Benchmark for Tl4Ta2Se11 (P-1)

Volume
- calculated, r2SCAN+rVV10: 28.15 Å³/atom
- lab: 28.08 Å³/atom (diffraction)